First-principles data

wurtzite magnesium selenide, (112̄0) slab, 8.4 Å film by PW91 (remark: doubtful: it includes the strain energy of another functional's geometry) → surface energy 0.5 J/m2
ordered Mg₀.₂₅Cd₀.₇₅ [Pm3̄m, No. 221] by SevenNet-0 (machine-learned potential) → volume 22 Å³/atom; vs lab value: Mg0.25Cd0.75 (P63/mmc): volume 21.22 Å³/atom (diffraction)